DFT results

Zn2Cd2MgO5 [Cm, monoclinic], neutral cadmium antisite on the zinc site, calculated in a cell of 30 atoms by B3PW91 -> calculated widest gap in the density of states around E_F 2.129 eV, calculated ε(lowest unoccupied) − ε(highest occupied) 2.129 eV
Nb2Ti3CN4 [I4mm, tetragonal], neutral titanium vacancy (site 3 of 3), pure-element reservoirs, 50-atom supercell by DFT-PBEsol (remark: doubtful) -> defect formation enthalpy ΔH_f 3.17 eV
Pd10ZnCd [P4/mmm] by MACE-MPA-0 (machine-learned potential) -> mixing enthalpy with respect to P4/mmm Pd5Zn and P4/mmm Pd5Cd 15.01 meV per atom
CuPd2V [P4/mmm, tetragonal], (110) surface plane, 7.7 Å thin film by DFT (LDA) -> work function Φ 4.76 eV
Li2AcBS4 [I-42m], (100) surface, 12.6 Å film by DFT-r2SCAN -> calculated bandgap energy 2.37 eV
Ba3SrO3 [R3m] by DFT-r2SCAN -> bulk modulus K 37 GPa
cuprous hexafluoroantimonate [Fm-3m, cubic], substitutional tin impurity at the antimony site, site fraction 1/4 by EV93 -> DOS near E_F (about ±0.4 eV) 0.274 states/eV per atom, degree of spin polarisation around E_F -59.48 %, total spin moment per cell 1.028 Bohr magnetons, max. atomic spin moment m_s 0.319 Bohr magnetons
β-B3Si, substitutional palladium impurity at the boron site (site 2 of 4), site fraction 1/24 by GAM -> calculated widest gap in the density of states around E_F 0.329 eV, calculated ε(lowest unoccupied) − ε(highest occupied) 0.000 eV [measured: undoped B3Si (Imma): band gap 2.0 eV (diffuse reflectance)]
AlRu2BiO6 [R3, rhombohedral], neutral aluminum vacancy, pure-element reservoirs, 40-atom supercell by AM05 (remark: doubtful: it includes the strain energy of another functional's geometry) -> defect formation enthalpy ΔH_f 4.74 eV
NbRhO4, (001)-oriented film, ~13 Å thick, indexed on the ordered crystal's axes, outermost O replaced by S by DFT-HSE06 -> calculated E_g^dir 1.338 eV
MgLa3AlS7 [P63] by DD-r2SCANH -> calculated widest gap in the density of states around E_F 3.829 eV, calculated ε(lowest unoccupied) − ε(highest occupied) 3.829 eV
SnAg5Pd6 [P2/m, monoclinic] by DFT-HSE06 -> DOS near E_F (about ±0.4 eV) 0.206 states/eV per atom
Zn2CuRu, (110)-oriented film, roughly 8 Å in thickness, outermost Cu sites occupied by Ni by AM05 -> work function Φ 4.32 eV
HfZnAl2 [P4/mmm] by DFT-HSE06 -> DOS near E_F (about ±0.4 eV) 0.210 states/eV per atom
PuIn [P4/mmm], (101) surface, 10.5 Å film by PBEsol+SOC (remark: doubtful: the cells may be in different spin or electronic states, so their differences needn't come from the stated change) -> magnetic moment per atom 2.67 μB per atom
LiMnCl3 [R-3] by SCAN (remark: doubtful: it includes the strain energy of another functional's geometry) -> formation enthalpy -1.78 eV per atom